First-principles data

With MACE-MPA-0 (machine-learned potential), we obtain for the Se_O defect in rhombohedral perovskite potassium niobate (1/21 substitution) a substitution energy of 4.52 eV.

Calculations on Au2In3PtSc3 (space group P31m, no. 157) with HSE06 hybrid DFT yield an electronic density of states near the Fermi level (within about 0.4 eV) of 0.308 states/eV per atom.

With r2SCAN meta-GGA, we obtain for the Va_Zn× defect in CsCuSe2Zn (space group Cmme, no. 67) (supercell size: 30 atoms, reference: pure elements) a formation energy of 2.31 eV.

With SOGGA, we obtain for AsSc5Te5 (100) (space group C2/m, no. 12) (12.0-Å-thick slab) an electronic density of states near the Fermi level (within about 0.2 eV) of 0.629 states/eV per atom.

With DFT (PBEsol), we obtain for the C_N defect (site 5 of 6) in GaIn4N6Sc (space group Cm, no. 8) (1/18 substitution) a total magnetization of the cell of 1 μB and a maximum local spin moment of 0.482 μB.

With PBEsol+SOC, we obtain for a sheet of MnC2O6 (space group R-3) (1 layer) an electron band mass of 1.14 m₀.

Calculations on Ti substituting for Nb in Nb2PdSi2 (space group P4/mbm) (1 in 12) with r2SCAN meta-GGA yield an electronic density of states near the Fermi level (within about 0.4 eV) of 0.525 states/eV per atom.

With SCAN, we obtain for the Va_Bi× defect in Bi2TiZr6 (space group P31m, no. 157) (supercell size: 27 atoms, reference: pure elements) (remark: doubtful: it includes the strain energy of another functional's geometry) a formation energy of 3.58 eV.

Calculations on Sr substituting for Ta in Ba4Ta2O9 (space group P63/m) (1 in 4) with HSE06 hybrid DFT (remark: doubtful) yield a calculated maximum gap around the Fermi energy of 1.646 eV.

With r²SCAN+rVV10+SOC, we obtain for Bi2Pd2Sr (space group P-1, no. 2) an electronic density of states near the Fermi level (within about 0.4 eV) of 0.465 states/eV per atom.

With r²SCAN+D3(BJ), we obtain for the Bi_Se defect (site 2 of 6) in ordered In1.5Al0.5Se3 (space group Cm, no. 8) (1/18 substitution) (remark: doubtful) a substitution energy of 1.87 eV.

Calculations on the (110) surface of Rh2CoSe6 (space group C2/m) (7.2 Å film) with DFT (PBEsol) yield a mean distance to the closest neighbouring atom of 2.329 Å, a slab thickness between the outermost nuclei of 6.443 Å and a minimum interatomic distance of 2.259 Å.

Calculations on a neutral Ga vacancy in CoGa2Al6 (space group P31m) (54-atom cell) with r2SCAN meta-GGA yield an average outward displacement of the defect's nearest neighbors of -0.140 Å and a maximum host-atom displacement Δr_max of 0.204 Å.

Calculations on the (100) surface of GeO2 (germanium dioxide) (space group Pnma, no. 62) (7.2-Å-thick slab) with HSE12 yield a calculated electronic band gap of 4.59 eV. Experimentally, bulk GeO2 (rutile, P42/mnm) has a band gap of 4.68 eV (10 K, optical absorption).

With EAM (force field), we obtain for Co2NiPd (11-20) (space group P-6m2, no. 187) (7.7-Å-thick slab) a surface formation energy of 1.92 J m⁻².

Calculations on the Va_Zr× defect (site 2 of 2) in ordered Hf0.2Zr0.8C (space group C2/m, no. 12) (supercell size: 30 atoms, reference: pure elements) with r²SCAN+rVV10 yield a formation energy of 10.04 eV.